First-principles data

Formula, Symmetry, System, Theory, Result, experiment
scheelite-type lutetium vanadate, No. 88, +1.2% (110) biaxial strain, HSE06, calculated electronic band gap 4.11 eV, unstrained LuVO4 (I41/amd): band gap = 3.79 eV (normal-incidence reflectance maximum)
Al3Pt2La, No. 191, -, r2SCAN, theoretical density 9.088 g/cc; average distance from each atom to its closest neighbor 2.730 angstrom; cell length a 5.541 angstrom; lattice constant c 4.192 angstrom; average of the 18 shortest interatomic distances from the La site 3.382 angstrom, -